First-principles data

When thallium lutetium oxide (TlLuO2) in R-3m, #166 is calculated with HSE06, the computed band gap is 1.9 eV.

Experiment gives TlAgSe (Pnma) a formation enthalpy of -74.3 kJ/mol (298 K, EMF). We ran HSE06+D3 on thallium silver selenide (TlAgSe) in Pnma, #62 and found that its formation energy is -0.3 eV per atom.

We ran PBEsol with the coupling to phonons on RhHg2 intermetallic in I4/mmm, #139 and found that its Sommerfeld coefficient γ is 3.27 mJ/(mol K²).

We ran r²SCAN on NaAgBr2 in R-3m and found that its volume is 25 Å³ per atom.